Calculated properties

Task: estimate the DFT-PBEsol result for CaZnO₂ (Pmmn, No. 59) ((001)-plane biaxial strain: +1.2%).
Answer: energy difference ΔE with respect to the unstrained lattice 2.591 meV per atom and average in-plane stress (tensile positive) 3.213 GPa

Q: What does vdW-DF-cx give for Ca₂RuIrO₆ (C2/m, No. 12)?
A: The net spin moment is 0.04 μB per atom.

Task: estimate the DFT-r2SCAN result for SrAuSn₂ (Cmcm, No. 63) (uniaxial strain ε = +2% along [100]).
Answer: density of states N(E) averaged over approximately EF ± 0.2 eV 0.309 states/eV per atom, energy difference ΔE with respect to the unstrained lattice 1.456 meV per atom and longitudinal stress in uniaxial tension (+) or compression (−) 0.840 GPa

Task: estimate the rVV10 result for Cr2Br7Cl (Cm).
Answer: net spin moment 0.40 μB per atom

Task: estimate the r2SCAN+rVV10 result for ordered Zr₀.₂₅Hf₀.₇₅Se₂ (R-3m, No. 166).
Answer: direction-averaged hole mass mh (harmonic mean) 0.277 m0

Q: What does DFT-HSE06 give for NaLi₃Au₄Br₈ (R-3m, No. 166) ((0001)-plane biaxial strain: +1.2%)?
A: The volume per atom is 30.0 Å³ per atom.

Q: What does DFT-HSE06 give for Cs₂MgSi (Cmcm, No. 63)?
A: The formation energy per atom is 0.07 eV atom⁻¹.

Q: What does DFT-HSE06 give for ScAuAl (P-62c, No. 190) ((10-10)-plane biaxial strain: +1.6%)?
A: The computed electronic band gap is 0.00 eV.

Q: What does DFT-HSE06 give for Sr2PbO4 (Cmce)?
A: The computed electronic band gap is 2.63 eV.
In the lab, Sr2PbO4 (Pbam) shows an optical gap of 1.75 eV (roughly, at room temperature, by diffuse reflectance, on a powder).

Q: What does optB88-vdW give for Pd₂CuSn (P4/mmm, No. 123)?
A: The Debye characteristic temperature from elastic data is 266.9 K.

Q: What does PET-OMAD-S (machine-learned potential) give for Ga₃BPAs₂Sb (P1, No. 1) (remark: without LO-TO splitting)?
A: The highest phonon wavenumber at q = 0 (without LO–TO splitting) is 614 cm^-1.

Q: What does PET-MAD-S 1.6+D3(BJ) (machine-learned potential) give for Sb₂STe₂ (P2/m, No. 10)?
A: The volume per atom is 30.0 Å³ per atom.

Task: estimate the r2SCAN+rVV10 result for TiTa2Cu (P4mm).
Answer: density of states N(E) averaged over approximately EF ± 0.2 eV 0.935 states/eV per atom and average Fermi velocity 3.682 10⁵ m/s

Q: What does DFT-HSE06 give for Hf₄B₂GeZn (P-6m2, No. 187)?
A: The lowest optical phonon frequency at Γ (imaginary shown as negative) is 37.33 cm^-1.

Task: estimate the DFT-HSE06 result for CaCu₂Ga (R-3m, No. 166).
Answer: volume per atom 19.5 Å³ per atom

Q: What does SG4 give for TiSi (Cmmm, No. 65) (uniaxial strain ε = +0.5% along [001])?
A: The lowest optical phonon frequency at Γ (imaginary shown as negative) is 155.1 cm^-1.

Q: What does MACE-MPA-0 (machine-learned potential) give for TiRuNi₃Co₃ (Amm2, No. 38)?
A: The formation energy per atom is 0.01 eV atom⁻¹.

Task: estimate the DFT-PBEsol result for CrAu₃ (Pm-3m, No. 221) (↑↑↓).
Answer: density of states N(E) averaged over approximately EF ± 0.4 eV 0.449 states/eV per atom, near-EF spin polarization 1.56 %, largest single-site spin moment (m_max) 3.674 μB and E − E(FM start) 23.26 meV per Cr atom

Q: What does HSE06+D3(BJ) give for La₂CCl₂ (P-3m1, No. 164)?
A: The effective mass of electrons is 0.53 m0.

Q: What does DFT (LDA) give for NaGaS₂ (I-42d, No. 122)?
A: The effective mass of electrons is 0.26 m0.

Q: What does r2SCAN+SOC give for MgLa₂Cu₃Al₄ (P-4m2, No. 115)?
A: The formation energy per atom is -0.36 eV atom⁻¹.

Task: estimate the DFT-PBEsol result for Hf₃Co₂Pt₂Si₅ (Pmm2, No. 25).
Answer: density of states N(E) averaged over approximately EF ± 0.4 eV 0.498 states/eV per atom

Q: What does DFT-r2SCAN give for Ti₅Pt (Cmmm, No. 65) (uniaxial strain ε = +2% along [010])?
A: The density of states N(E) averaged over approximately EF ± 0.2 eV is 1.118 states/eV per atom, the energy difference ΔE with respect to the unstrained lattice is 2.513 meV per atom and the longitudinal stress in uniaxial tension (+) or compression (−) is 3.094 GPa.

Task: estimate the HLE17 result for Dy₄SiSe₃ (I4/mmm, No. 139).
Answer: net spin moment 2.22 μB per atom